Simulation summary

Within PBEsol, tetragonal Cd2 Hg1 S1 Te2 (I$\bar{4}$m2) is found to have an a-axis lattice constant of 4.455 Å and a unit-cell edge length c of 18.66 Å.
Within r2SCAN, tetragonal Pt2 Ta1 (I4/mmm) is found to have an a-axis lattice constant of 3.388 Å and a unit-cell edge length c of 8.445 Å.
cubic Ag1 Co4 Hf1 (F$\bar{4}$3m) was studied in r2SCAN, where its a-axis lattice constant equals 6.830 Å.
Li substituting for Nb in Nb3Te (Pm-3n) (1 in 24) was studied in r2SCAN, where its a-axis lattice constant equals 5.264 Å, its average bond length at the dopant site (14 nearest neighbors) equals 3.057 Å and its relative variation of the volume per atom equals -0.307 %.
Within r2SCAN, a zinc-on-aluminum substitution in monoclinic Al1 Ga1 N4 Sc2 (P2/m) (substitution level 1/4) is found to have an a-axis lattice constant of 5.239 Å, a lattice constant b of 3.093 Å, a unit-cell edge length c of 5.359 Å, an average bond length at the dopant site (6 nearest neighbors) of 2.201 Å and a relative variation of the volume per atom of 1.062 %.
Within r2SCAN, an arsenic-on-selenium substitution (next to 6 Pb) in monoclinic Pb3 S3 Se2 Sn2 (Cm) (substitution level 1/6) (remark: doubtful: the cells may differ in a second way, such as a distortion that only some of them made, so their differences needn't come from the stated change) is found to have an a-axis lattice constant of 7.445 Å, a lattice constant b of 4.228 Å, a unit-cell edge length c of 17.41 Å and a relative variation of the volume per atom of 0.771 %.
Within r2SCAN, MgLaCu2 (P63/mmc) is found to have an a-axis lattice constant of 4.538 Å, a unit-cell edge length c of 9.385 Å, a D$_{calc}$ of 5.760 g cm⁻³, a ⟨d$_{NN}$⟩ of 2.730 Å and a min. internuclear distance of 2.676 Å. Measurements on it find a = 4.67, c = 8.873 Å (ZrPt2Al type).
A nickel-on-lithium substitution in beta-LiPb (doped with 6.25% nickel) was studied in PBEsol, where its a-axis lattice constant equals 3.496 Å, its average bond length at the dopant site (8 nearest neighbors) equals 2.910 Å and its relative variation of the volume per atom equals -1.460 %.
Within PBEsol, a (0001) thin film of Mn1 Ni9 Pt2 (approx. thickness: 12 Å, orientation: {111} (parent cubic basis)) is found to have an a-axis lattice constant of 5.055 Å, a ⟨d$_{NN}$⟩ of 2.486 Å and a thickness excluding van der Waals radii of 10.31 Å.
Within r2SCAN, a manganese-on-copper substitution in hexagonal Ba1 Cu2 Mg1 (P6$_{3}$/mmc) (substitution level 1/16) is found to have an a-axis lattice constant of 4.559 Å, a unit-cell edge length c of 11.22 Å, an average bond length at the dopant site (6 nearest neighbors) of 2.726 Å and a relative variation of the volume per atom of 1.441 %.
A copper-on-ruthenium substitution (site 3 of 4) in trigonal Co7 Ni1 Ru4 (P3m1) (doped with 6.25% copper) was studied in r2SCAN, where its a-axis lattice constant equals 2.586 Å, its unit-cell edge length c equals 24.50 Å, its average bond length at the dopant site (12 nearest neighbors) equals 2.589 Å and its relative variation of the volume per atom equals -0.399 %.
Within r2SCAN+D3(BJ), a vanadium-on-titanium substitution in trigonal Hf1 S8 Ti1 Zr2 (P3m1) (substitution level 1/4) is found to have an a-axis lattice constant of 3.600 Å, a unit-cell edge length c of 23.19 Å, an average bond length at the dopant site (6 nearest neighbors) of 2.442 Å and a relative variation of the volume per atom of -0.318 %.
An indium-on-cadmium substitution in tetragonal Cd1 Cu2 Sn1 Te4 (I$\bar{4}$2m) (substitution level 1/4) was studied in r2SCAN, where its a-axis lattice constant equals 6.277 Å, its unit-cell edge length c equals 12.40 Å, its average bond length at the dopant site (4 nearest neighbors) equals 2.840 Å and its relative variation of the volume per atom equals 0.959 %.
Within r2SCAN, orthorhombic Co1 Nb1 Ta1 (Fmmm) is found to have an a-axis lattice constant of 4.983 Å, a lattice constant b of 8.490 Å and a unit-cell edge length c of 8.709 Å.
Within r2SCAN, orthorhombic Cd2 Hg1 S4 Zn1 (Pmm2) is found to have an a-axis lattice constant of 4.053 Å, a lattice constant b of 8.165 Å and a unit-cell edge length c of 5.783 Å.
A bismuth-on-silicon substitution (site 2 of 2) in tetragonal C8 Mo1 Si7 (I$\bar{4}$m2) (substitution level 1/14) was studied in r2SCAN, where its a-axis lattice constant equals 6.337 Å, its unit-cell edge length c equals 8.955 Å, its average bond length at the dopant site (4 nearest neighbors) equals 2.176 Å and its relative variation of the volume per atom equals 3.705 %.
Within r2SCAN, cubic Au1 Fe4 Zr1 (F$\bar{4}$3m) is found to have an a-axis lattice constant of 6.976 Å.
Within r2SCAN, monoclinic Co7 Fe5 Pt2 (C2/m) is found to have an a-axis lattice constant of 12.23 Å, a lattice constant b of 4.071 Å and a unit-cell edge length c of 8.663 Å.
Within r2SCAN, rhombohedral Mg1 Se1 Te1 Zn1 (R3m) is found to have an a-axis lattice constant of 4.262 Å and a unit-cell edge length c of 21.18 Å.
Within r2SCAN, a platinum-on-iridium substitution in cubic Cr1 Fe4 Ir1 (F$\bar{4}$3m) (substitution level 1/4) is found to have an a-axis lattice constant of 6.790 Å, an average bond length at the dopant site (16 nearest neighbors) of 2.859 Å and a relative variation of the volume per atom of 0.891 %.
tetragonal Ca11 Sr1 (P4/mmm) was studied in r2SCAN, where its a-axis lattice constant equals 5.648 Å and its unit-cell edge length c equals 16.67 Å.
Ru3PtNi3Ge4 (P3m1) was studied in r2SCAN, where its a-axis lattice constant equals 4.011 Å and its unit-cell edge length c equals 10.95 Å.
Within r2SCAN+rVV10, tetragonal Pb3 Se2 Sn1 Te2 (P4mm) is found to have an a-axis lattice constant of 4.437 Å and a unit-cell edge length c of 12.80 Å.
A lead-on-tin substitution (8-fold site) in orthorhombic Ag1 La2 Rh4 Sn3 (C222) (substitution level 1/9) was studied in r2SCAN, where its a-axis lattice constant equals 6.163 Å, its lattice constant b equals 6.166 Å, its unit-cell edge length c equals 11.34 Å, its average bond length at the dopant site (8 nearest neighbors) equals 2.948 Å and its relative variation of the volume per atom equals 0.463 %.
Within r2SCAN, tetragonal In2 Sc1 Zr9 (P4/mmm) is found to have an a-axis lattice constant of 4.489 Å and a unit-cell edge length c of 13.53 Å.
Within r2SCAN, hexagonal C2 P1 S1 V4 (P$\bar{6}$m2) is found to have an a-axis lattice constant of 3.092 Å and a unit-cell edge length c of 10.74 Å.
Within r2SCAN, a phosphorus-on-tellurium substitution (site 5 of 6) in trigonal Cd2 Mg1 Te3 (P3m1) (substitution level 1/18) is found to have an a-axis lattice constant of 4.591 Å, a unit-cell edge length c of 22.43 Å, an average bond length at the dopant site (4 nearest neighbors) of 2.499 Å and a relative variation of the volume per atom of -1.837 %.
Within r2SCAN, a germanium-on-manganese substitution (4-fold site) in cubic LaMn$_{7}$O$_{12}$ (substitution level 1/14) is found to have an a-axis lattice constant of 7.482 Å, an average bond length at the dopant site (4 nearest neighbors) of 1.838 Å and a relative variation of the volume per atom of 0.988 %.
Zr2Rh3Si (R-3m) was studied in r2SCAN, where its a-axis lattice constant equals 5.322 Å and its unit-cell edge length c equals 11.65 Å.
tetragonal Ga1 Ge2 Sb1 (I$\bar{4}$2d) was studied in r2SCAN, where its a-axis lattice constant equals 5.918 Å and its unit-cell edge length c equals 11.89 Å.
hexagonal zinc telluride (ZnTe) (P6$_{4}$22) was studied in r2SCAN, where its a-axis lattice constant equals 4.299 Å and its unit-cell edge length c equals 9.714 Å.
RbDyO2 (R-3m) was studied in PBEsol, where its a-axis lattice constant equals 3.461 Å and its unit-cell edge length c equals 19.32 Å. In experiments on it, a = 3.48, c = 19.4 Å (diffraction).